| Crystal | Symmetry | Case | Theory | Remark | Result | experiment |
|---|---|---|---|---|---|---|
| orthorhombic BaCu2HfS4 | I222 | -2.4% uniaxial strain along [100] | r²SCAN | - | average volume per atom 23.9 Å^3/atom | - |
| monoclinic Sr6SSe3Te2 | C2/m | - | r²SCAN | - | average high-frequency dielectric constant 4.872; directionally averaged long-wavelength refractive index 2.207 | - |
| cubic MnFe3 | Pm-3n | - | MEAM (force field) | - | isotropic Poisson ratio (VRH) 0.275; isotropic aggregate VP 5.762 km s⁻¹; polycrystalline shear wave velocity 3.208 km s⁻¹; ΘD (elastic) 462.6 K | - |
| Cs2LiInCl6 | Fm-3m | - | PBEsol | without LO-TO splitting | maximum zone-center phonon frequency (no LO-TO splitting) 278 cm⁻¹ | Cs2LiInCl6 (R-3m): highest zone-centre phonon 321 cm⁻¹ (powder, Raman) |
| tetragonal NiAg8 | I4/mmm | - | r²SCAN | - | DOS near EF (about ±0.2 eV) 0.316 states/eV per atom | - |
| monoclinic Cs4AuCuAs2 | C2/m | +1.5% uniaxial strain along [100], other dimensions held | HSE06 | - | calculated energy band gap 1.62 eV | - |
| rhombohedral MgB2GeO6 | R-3 | - | r²SCAN | - | softest optical mode frequency at q = 0 (negative if unstable) 273.4 cm⁻¹; Tr(κL)/3 at 300 K 18.69 W/mK; basal-plane (⊥ c) lattice thermal conductivity at T = 300 K 21.63 W/mK; lattice thermal conductivity κL along c at 300 K 12.80 W/mK; isotopically pure lattice thermal conductivity κ_pure at 300 K, averaged over x, y and z 19.60 W/mK | - |
| hexagonal NbW4MoC6 | P-6m2 | - | PET-OMat-S (machine-learned potential) | - | softest optical mode frequency at q = 0 (negative if unstable) 69.94 cm⁻¹ | - |
| tetragonal B4P2BiSb | P-4m2 | - | HSE06 | - | calculated lowest direct band-gap energy E_dir 0.993 eV | - |
| orthorhombic Hg2ZnSSe2 | Imm2 | on the lattice of Cd2ZnSSe2 | HSE06 | - | calculated lowest direct band-gap energy E_dir 0.679 eV | - |
| trigonal Ba2Mg2O2SeTe | P3m1 | - | SevenNet-0 (machine-learned potential) | - | bulk modulus B 49 GPa | - |
| Hf2ZrN | Immm | - | LDA | - | DOS near EF (about ±0.2 eV) 0.696 states/eV per atom; Fermi-surface average of vF 3.019 10⁵ m/s | - |
| rhombohedral HfZrRh2P2 | R3m | - | PET-MAD-S 1.6+D3(BJ) (machine-learned potential) | - | enthalpy of formation -1.14 eV atom⁻¹ | - |
| orthorhombic V2WMoSi4 | Pmm2 | - | MACE-MPA-0 (machine-learned potential) | - | enthalpy of formation -0.21 eV atom⁻¹ | - |
| tetragonal BaCaMo2O8 | I-4 | - | PBEsol | - | enthalpy of formation -2.60 eV atom⁻¹ | - |
| rhombohedral Sc2In2GaN5 | R-3m | - | GW (G0W0@r2SCAN) | - | calculated lowest direct band-gap energy E_dir 2.612 eV | - |
| MgYIn2O | P4/mmm | - | r2SCAN+rVV10 | - | DOS near EF (about ±0.4 eV) 0.425 states/eV per atom | - |
| rhombohedral nickel metasilicate | R-3 | -0.75% uniaxial strain along [0001] | MACE-MPA-0 (machine-learned potential) | without LO-TO splitting | maximum zone-center phonon frequency (no LO-TO splitting) 769 cm⁻¹ | - |
| trigonal W2MoGeC4 | P3m1 | on the lattice of W2MoSiC4 | PBEsol | without LO-TO splitting | maximum zone-center phonon frequency (no LO-TO splitting) 771 cm⁻¹ | - |
| LaRhSn3 | I4mm | - | PBEsol | - | bulk modulus B 85 GPa | - |
| monoclinic Cu4SnGeS6 | Cm | +1% biaxial strain in the (100) plane | HSE06 | - | average volume per atom 19.7 Å^3/atom | - |
| tetragonal BSi2As | I-42d | at 3 GPa | LDA | - | average volume per atom 15.5 Å^3/atom | - |
| tetragonal Zr3Au | P4/mmm | on the lattice of Nb3Au | MS2 | - | calculated energy band gap 0.00 eV | unstrained Zr3Au (Pm-3n): band gap 0 eV (a metal, no gap) |
| hexagonal vanadium monosulfide | P-6m2 | on the lattice of TiS | optB88-vdW | - | DOS near EF (about ±0.2 eV) 0.956 states/eV per atom; Fermi-surface average of vF 2.843 10⁵ m/s | - |